First-principles data

As measured, TmVO4 (I41/amd) has a highest zone-centre phonon of 894 cm⁻¹ (Raman).
Q: What does r2SCAN meta-GGA give for TmVO4 [I41/amd]?
A: The maximum phonon frequency ω_max at the Gamma point (no NAC) is 927 1/cm, the frequency of the most intense Raman mode in the 700–1400 cm⁻¹ range is 927 1/cm, the Raman scattering efficiency of the strongest peak in the 700–1400 cm⁻¹ range is 393.7 10⁻⁹ per cm and steradian, the Raman area ratio A_peak/A_total (strongest peak within 700–1400 cm⁻¹ over full spectrum) is 35 % and the total Raman efficiency S_tot in the 700–1400 cm⁻¹ window without LO lines is 599.4 10⁻⁹ per cm and steradian.

Q: What does r2SCAN meta-GGA give for Sc2Ni2Zn(013) [#71] (NM calculation)?
A: The surface energy is 1.59 J m-2.

Q: What does HSE06+D3 give for Ge2Te3 [#5]?
A: The V/N is 31.3 Å³/atom.

Q: What does r2SCAN meta-GGA give for Y2Si3O3N4 [P-421m]?
A: The rigidity modulus is 102 GPa and the modulus of elasticity is 255 GPa.

Task: estimate the r2SCAN+rVV10 result for Pt2Mo-type MoNi2(110) (NM calculation).
Answer: work function φ 5.04 eV

Q: What does r2SCAN+rVV10 give for YAgSb(311) [#216] (remark: perhaps lowered by a distortion)?
A: The surface energy is 0.68 J m-2.

Task: estimate the HSE06 hybrid DFT result for NH3 [#19].
Answer: calculated smallest direct gap 6.19 eV

Task: estimate the r2SCAN meta-GGA result for Hf2PbC MAX phase.
Answer: electrical resistivity due to phonon scattering at 300 K in the direction of highest conductivity, calculated with r²SCAN 12.36 μΩ·cm

Q: What does r2SCAN meta-GGA give for CuAlGeS4(001) [#82]?
A: The surface energy is 0.70 J m-2.

Q: What does r2SCAN+rVV10 give for AuCu3-type ThSn3 [Pm-3m]?
A: The magnetic moment per atom is 0.00 μB/atom.

Q: What does Boltzmann equation in r2SCAN give for ZrSi2O6 [C2/c]?
A: The Wigner coherence term as a fraction of the total lattice thermal conductivity at 300 K (r2SCAN, Boltzmann transport) is 3.67 %, the highest-to-lowest directional ratio of lattice thermal conductivity κ_l at 300 K obtained by solving the BTE with r2SCAN force constants is 1.61, the lowest principal lattice thermal conductivity at 300 K from the phonon Boltzmann equation with r2SCAN force constants is 7.51 W m⁻¹ K⁻¹, the mean phonon Γ/ω at 300 K (r2SCAN BTE) is 1.19 % and the average lattice thermal conductivity at 300 K (r2SCAN) is 9.2 W m⁻¹ K⁻¹.

Task: estimate the MPB, on r2SCAN+rVV10 with the gap of HSE06 result for Cd2Si2AsP3 [C2].
Answer: min. pitch of two adjacent waveguides operating at 1550 nm 1147 nm